Simulation summary

Within MS2, Sn₃Zr₅ (space group P6₃/mcm) is found to have a unit-cell parameter a of 8.472 Å and a c-axis lattice parameter of 5.766 Å. When it is measured, a = 8.461 Å (Mn5Si3 type).
Within revTPSS, ErPdSb (space group F-43m) is found to have a unit-cell parameter a of 6.477 Å. In the lab, it shows a = 6.472 Å (single crystal, single-crystal X-ray diffraction).
half-Heusler CoHfSb was studied in revTPSS, where its unit-cell parameter a equals 5.989 Å. Measurements on CoHfSb (F-43m) find a = 6.04 Å.
Within revTPSS, cubic aluminium antimonide is found to have a unit-cell parameter a of 6.174 Å. Measurements on it find a = 6.136 Å (sphalerite, 298 K).
NaSb (space group P21/c) was studied in revTPSS, where its unit-cell parameter a equals 6.784 Å, its cell length b equals 6.361 Å, its c-axis lattice parameter equals 12.466 Å and its beta equals 117.38 degrees. When it is measured, a = 6.8, b = 6.34, c = 12.48 Å (experimental cell quoted from Crystal Structures 1, on the paper's own axes).
Within r2SCAN0, monoclinic perovskite bismuth manganese trioxide (space group C2/c) is found to have a unit-cell parameter a of 9.527 Å, a cell length b of 5.620 Å, a c-axis lattice parameter of 9.846 Å and a beta of 111.02 degrees. In the lab, it shows a = 9.569, b = 5.602, c = 9.879 Å (single crystal, 4.8 K, single-crystal X-ray diffraction, on the paper's own axes).
cuprostibite (dicopper antimonide) was studied in revTPSS, where its unit-cell parameter a equals 3.933 Å and its c-axis lattice parameter equals 6.073 Å. Experiment gives Cu2Sb (P4/nmm) a = 3.99, c = 6.09 Å (Cu2Sb type).
Within revTPSS, trirutile zinc antimonate is found to have a unit-cell parameter a of 4.709 Å and a c-axis lattice parameter of 9.359 Å. Measurements on it find a = 4.664, c = 9.263 Å (trirutile).
Within revTPSS, α-trimagnesium diantimonide is found to have a unit-cell parameter a of 4.564 Å and a c-axis lattice parameter of 7.216 Å. In the lab, Mg3Sb2 (P-3m1) shows a = 4.57, c = 7.22 Å.
Within revTPSS, NiHoSb (space group F-43m) is found to have a unit-cell parameter a of 6.241 Å. Experiment gives it a = 6.29 Å (diffraction).
marcasite-type osmium diantimonide was studied in revTPSS, where its unit-cell parameter a equals 5.963 Å, its cell length b equals 6.695 Å and its c-axis lattice parameter equals 3.186 Å. In the lab, OsSb2 (Pnnm) shows a = 5.938, b = 6.696, c = 3.204 Å (298 K, diffraction, on the paper's own axes).
Within r2SCAN+D4, zirconium(III) chloride (space group P6₃/mcm) is found to have a unit-cell parameter a of 6.446 Å and a c-axis lattice parameter of 6.029 Å. As measured, it has a = 6.36 Å (β-TiCl3 type, X-ray diffraction).